First-principles data

WMoPt2 [Pm], +3% uniaxial strain along [001] | PET-MAD-S 1.6 (machine-learned potential) | volume 15.5 Å³/atom
wurtzite aluminum phosphide | rev-vdW-DF2 | volume 20.8 Å³/atom
w-BN [P63mc], +3% uniaxial strain along [11-20] | r2SCAN+D4 | volume 6.0 Å³/atom; vs measured: unstrained BN (F-43m): volume = 5.91 Å³/atom (diffraction)
IGZO [R3m, no. 160], -3% uniaxial strain parallel to [11-20] | PET-MAD-S 1.6 (machine-learned potential) | volume 11.5 Å³/atom